First-principles data

Calculations on tetragonal Co4Sc5Si (space group P4/mmm) with HSE06 (remark: doubtful) yield a spin polarisation near the Fermi level of 0.74 %. Calculations on rhombohedral PbTe2Zn (space group R3m) (+1% biaxial strain in the (0001) plane) with LDA yield a mean electron effective mass of 0.27 electron masses. With HSE06+D3(BJ), we obtain for C12H8AgN5Te3 (space group C2) a mean electron effective mass of 2.11 electron masses. Calculations on monoclinic ordered TiSe0.75S0.25 (space group C2) with optB88-vdW (remark: doubtful: it includes the strain energy of another functional's geometry) yield a formation energy of -1.28 eV per atom. Calculations on C15 NbCr2 (space group Fd-3m) (+2% uniaxial strain along [110]) with SCAN yield a calculated band gap of 0.00 eV. Calculations on L10 CoPt with r2SCAN (remark: without LO-TO splitting) yield a highest zone-center phonon frequency of 209 cm⁻¹. Calculations on monoclinic ordered BeBr1.5I0.5 (space group Cm) with MACE-MPA-0+D3(BJ) (machine-learned potential) (remark: without LO-TO splitting) yield a highest zone-center phonon frequency of 582 cm⁻¹. With LDA, we obtain for orthorhombic I3OP (space group Pmn21) (+1.5% uniaxial strain along [001]) (remark: doubtful: the differences between the cells may be largely numerical noise or rounding) a calculated band gap of 2.01 eV. With PBEsol+DMFT, we obtain for hexagonal Co7Fe2 (space group P-62m) a largest lasting moment of a d shell in the paramagnet of 1.855 μB and a largest instantaneous moment of a d shell of 2.417 μB. With r2SCAN, we obtain for tetragonal C6Np (space group P4/mmm) (remark: not the ground state; doubtful: it includes the strain energy of another functional's geometry) a formation energy of 1.92 eV per atom. Calculations on orthorhombic PtSiTa (space group Cmcm) with PBEsol (remark: without LO-TO splitting) yield a highest zone-center phonon frequency of 412 cm⁻¹. Calculations on trigonal HgMg3Se8Zn4 (space group P3m1) with HSE06 yield a volume of 25.1 Å³ per atom. With LDA, we obtain for Mo2ReS4Se2 (space group Cm) (+1.5% biaxial strain in the (001) plane) (remark: doubtful: the average over energy may be far from the value at the Fermi level itself, and can even change the other way) a density of states within about 0.2 eV of the Fermi level of 0.584 states/eV per atom. With MACE-MPA-0 (machine-learned potential), we obtain for monoclinic Mo4NiPt (space group P2/m) a lowest optical phonon at the zone centre (negative if imaginary) of 49.11 cm⁻¹. When C6H4BrNO (P21) at ambient pressure is measured, the volume is 11.84 Å³/atom (100 K, diffraction). Calculations on monoclinic C6H4BrNO (space group P21) (at 2 GPa) with r2SCAN+D4 yield a volume of 10.4 Å³ per atom. With r2SCAN, we obtain for trigonal B6Bi3PSb2 (space group P3m1) (+2.4% uniaxial strain along [1-100]) a lattice constant a of 3.787 Å, a lattice constant c of 18.20 Å, a density of 7.203 g/cm³, a mean distance to the nearest neighbour of 2.235 Å, a shortest distance from Sb to its first shell of neighbours of 2.281 Å and a longest distance from Sb to its first shell of neighbours of 2.312 Å.